| compound | symmetry | system | experimental value | functional | remark | result |
|---|---|---|---|---|---|---|
| delafossite YCuO2 | No. 166 | - | YCuO2 (phase not stated): optical gap 3.5 eV | TM | - | theoretical widest gap near the Fermi level 2.592 eV; theoretical gap between filled and empty levels 2.592 eV |
| HfZr2TiN4 | P-6m2 | (11-20) surface, 6.2 Å film | - | HSE06 | doubtful: it includes the strain energy of another functional's geometry | surface energy 2.43 J/m² |
| Tl5BiTe4(010) surface | No. 12 | t_film = 9.0 Å | - | LDA | doubtful: it includes the strain energy of another functional's geometry | surface energy 0.33 J/m² |
| ordered Sn0.25Ge0.75(100) surface | No. 10 | 20.5 Å slab, dangling bonds saturated with H | - | PBEsol | doubtful: a label or description may not fit the structure that was computed | work function 4.37 eV |
| Ba2Cu6P3 | No. 189 | La-for-Ba substitution (La_Ba), site fraction 1/6 | - | PBEsol | - | substitution energy -0.67 eV |
| Sn6SiO8 | F-43m | Bi substituting for Sn, 8.33% Bi | - | PBEsol | doubtful: the moment doesn't fit the electron count, so bands are partly filled on this k-mesh | net spin moment of the cell 0.556 μB; largest spin moment on one atom 0.054 μB |
| WMoCr | - | (100) slab, with a thickness of about 9 Å, orientation given in the ordered crystal's own axes | - | HSE06 | - | density of states within about 0.2 eV of the Fermi level 0.559 states/eV per atom |
| c-zirconium(IV) nitride | - | Li-for-Zr substitution (Li_Zr), site fraction 1/12 | - | r2SCAN | doubtful | net spin moment of the cell 0.264 μB; largest spin moment on one atom 0.053 μB |
| La3Al2I2 | No. 2 | - | - | vdW-DF3-opt2 | - | density of states within about 0.4 eV of the Fermi level 0.650 states/eV per atom |
| Ti5NbAl2C4 | No. 156 | neutral missing Al atom (v_Al) (next to 6 Al and 6 Ti), 48-atom cell, chemical potentials of the pure elements | - | r2SCAN | - | formation energy 3.01 eV |
| W4MoS10 | R3m | - | - | r2SCAN+D3(BJ) | - | lattice constant a 3.170 Å; lattice constant c 92.77 Å |
| NbAu(100) surface | No. 67 | t_film = 5.4 Å | - | MS-PBEl | - | theoretical band gap 0.00 eV |
| anticotunnite magnesium silicide | - | - | Mg2Si (Fm-3m): volume 21.34 Å³/atom (diffraction) | r2SCAN | - | volume 19.5 Å³ per atom |
| Fe2CoNi2 | No. 166 | - | - | PET-OMat-S (machine-learned potential) | - | bulk modulus 170 GPa |
| Zr4AlC2Sb | No. 187 | neutral Al-on-Zr antisite defect (Al_Zr) (site 2 of 2), 32-atom supercell | - | r2SCAN | - | density of states within about 0.4 eV of the Fermi level 0.403 states/eV per atom |
| La5Ta2O12 | C2/m | - | - | PBEsol | - | formation energy -3.40 eV per atom |
| CdZn7S6Se2 | No. 1 | neutral missing Zn atom (v_Zn) (site 7 of 7), 32-atom supercell | - | r2SCAN+D3(BJ)-ATM | - | theoretical widest gap near the Fermi level 2.279 eV; theoretical gap between filled and empty levels 0.000 eV |
| Zr4AlAs | No. 124 | - | - | PBEsol | - | elastic constant C33 198.9 GPa; elastic constant C44 101.7 GPa; Poisson's ratio (Hill average) 0.249; longitudinal speed of sound in a polycrystal 5.748 km/s; transverse speed of sound in a polycrystal 3.321 km/s; elastic Debye temperature 406.4 K |
| SrYPt2P2 | No. 164 | - | - | r2SCAN | - | volume 20.5 Å³ per atom |
| RbMgCrBr6(11-20) surface | No. 149 | t_film = 13.3 Å | - | optPBE-vdW | - | electron affinity 5.46 eV |
| AgInTiS3(010) surface | No. 63 | t_film = 7.6 Å | - | mBEEF | - | theoretical band gap 0.00 eV |
| Zn3N2 | Ia-3 | - | formation enthalpy -23 kJ/mol (cubic) | MACE-MPA-0 (machine-learned potential) | - | formation energy 0.08 eV per atom |
| NbReS2Te2(110) surface | No. 44 | t_film = 5.1 Å | - | HSE06 | doubtful: it includes the strain energy of another functional's geometry | surface energy 0.46 J/m² |
| CoPd4Al5 | No. 123 | - | - | r2SCAN | - | density of states within about 0.2 eV of the Fermi level 0.286 states/eV per atom; spin polarisation near the Fermi level 4.76 %; largest spin moment on one atom 1.001 μB |
| Sc3MnC3(001) surface | No. 63 | t_film = 7.0 Å | - | PET-OMat-S (machine-learned potential) | - | surface energy 1.28 J/m² |
| TiCu2 | No. 227 | vanadium-for-Ti substitution, site fraction 1/8 | - | HSE06 | doubtful | net spin moment of the cell 20.07 μB |
| Cd6S2Se3Te | P31m | - | - | r2SCAN | - | hole mass (harmonic mean over directions) 0.338 m_e |
| Ga6Sn | P4/nbm | (100) surface, 8.6 Å film | - | PBEsol | doubtful | density of states within about 0.2 eV of the Fermi level 0.430 states/eV per atom |
| V3CoNi2 | No. 123 | - | - | HISS | - | theoretical band gap 0.00 eV |
| MnCo3Pt7Ni5 | Imm2 | Al substituting for Pt (site 4 of 7), 7.14% Al | - | r2SCAN | doubtful: the cell isn't fully relaxed | density of states within about 0.4 eV of the Fermi level 0.759 states/eV per atom; spin polarisation near the Fermi level -52.73 %; net spin moment of the cell 32.38 μB; largest spin moment on one atom 3.660 μB |
| Ti3SiO8 | No. 8 | neutral missing O atom (v_O) (site 3 of 8), 36-atom cell, chemical potentials of the pure elements | - | PBEsol | - | formation energy 5.76 eV |
| Ba2NiAuAs2 | No. 187 | neutral missing Ni atom (v_Ni), 24-atom cell, chemical potentials of the pure elements | - | PET-OMat-S (machine-learned potential) | - | formation energy -0.19 eV |